First-principles data

[GGA-PBE] Ba1 S3 Ti1 (space group Pm), neutral Ti self-interstitial (Tiᵢ), cell size N_atoms = 30 (remark: doubtful: the moment doesn't fit the electron count, so bands are partly filled on this k-mesh): net spin moment of the cell = 0.607 μB, largest spin moment on one atom = 0.150 μB
[GGA-PBEsol] Al1 Ga2 In2 P5 (space group R3m) (remark: doubtful): static dielectric constant = 13.1
[GGA-PBE] N2 V1 W1 (space group P6̄m2), (112̄0) surface, 5.7 Å thick: surface energy = 2.54 J/m²
[MACE-MPA-0 (machine-learned potential)] Co1 P1 Re1 (space group Pnma): formation energy = -0.38 eV per atom
[GGA-PBE] Mg4SnPbO8 (space group F-43m): transverse speed of sound in a polycrystal = 3.291 km/s, elastic Debye temperature = 478.8 K
[SevenNet-0 (machine-learned potential)] Ge1 Mg2 N4 Si1 (space group Pc): volume = 11.4 Å³ per atom
[r²SCAN] Ni3 Pd1 Ru4 Si4 (space group Pm), neutral vacant Si site (Va_{Si}) (next to 6 Ni, 1 Pd and 2 Ru), 24-atom supercell, referenced to the pure elements: formation energy = 3.40 eV
[r²SCAN] Al7 As8 Ga1 (space group P4̄m2), Pb substitutional on Al (Pb_{Al}) (site 3 of 3), 1/14 substitution: lattice constant a = 8.102 Å, lattice constant c = 5.724 Å, mean distance from the doped site to its 4 nearest neighbours = 2.761 Å, change in volume per atom = 2.701 %
[LDA] As1 Ga3 P1 Sb1 (space group P3m1), neutral vacant Sb site (Va_{Sb}), cell size N_atoms = 24: density of states within about 0.4 eV of the Fermi level = 0.124 states/eV per atom
[rev-vdW-DF2] As1 Nb2 P1 (space group Imm2): density of states within about 0.2 eV of the Fermi level = 0.185 states/eV per atom
[r2SCAN+rVV10] Pt3Cd (space group Pm-3m): density of states within about 0.2 eV of the Fermi level = 0.957 states/eV per atom
[PBEsol+D3] In2 S1 Se1 (space group P3̄m1), 2D sheet, 3-layer slab (remark: doubtful): electron affinity = 4.74 eV
[GGA-PBE] Pb, (0001) film, about 12 Å thick: work function = 3.85 eV
[LDA] Li3 Sb1 (space group Pm3̄m), (111) surface, 11.8 Å thick: density of states within about 0.2 eV of the Fermi level = 0.408 states/eV per atom
[PBE+D3(BJ)] Mo1 S2 Se6 W3 (space group Pm), neutral Mo-on-W antisite (Mo_{W}) (site 2 of 3), 24-atom supercell, referenced to the pure elements: formation energy = -0.35 eV
[r²SCAN] Pt1 Te2, 2D sheet: electron affinity = 4.07 eV
[RPBE] Ca1 Cd1 H4 O4, 2D sheet: ionization potential = 4.72 eV
[GLLB-SC] Hf1 O4 Zr1 (space group I4̄m2): hole mass (harmonic mean over directions) = 1.312 m_e
[BLYP] HfTi2 (space group C2/m), (100) surface, 4.8 Å film (remark: doubtful: it includes the strain energy of another functional's geometry): surface energy = 1.35 J/m²
[HSE06@PBE] KNaGeF6 (space group F-43m), O substituting for F, 16.7% O (remark: doubtful): theoretical widest gap near the Fermi level = 3.567 eV
[WC] O4 Se1 Zn1 (space group P2/c), (001) surface, 4.8 Å thick (remark: doubtful: the cells may differ in a second way, such as a distortion that only some of them made, so their differences needn't come from the stated change): theoretical smallest direct gap = 2.991 eV
[HSE] α-CsCl (space group Pm-3m): theoretical widest gap near the Fermi level = 6.528 eV, theoretical gap between filled and empty levels = 6.528 eV [lab value: band gap 8.3 eV]
[r²SCAN] GaAl5As6 (space group Cm), Pb substituting for Al (site 4 of 5), 20% Pb: lattice constant a = 15.29 Å, lattice constant b = 4.061 Å, lattice constant c = 9.843 Å, mean distance from the doped site to its 4 nearest neighbours = 2.755 Å, change in volume per atom = 7.033 %
[GGA-PBE] Fe1 Mn1 Te2 (space group P3̄m1), (112̄0) surface, 6.2 Å thick: density of states within about 0.2 eV of the Fermi level = 0.957 states/eV per atom, spin polarisation near the Fermi level = -44.54 %, largest spin moment on one atom = 3.709 μB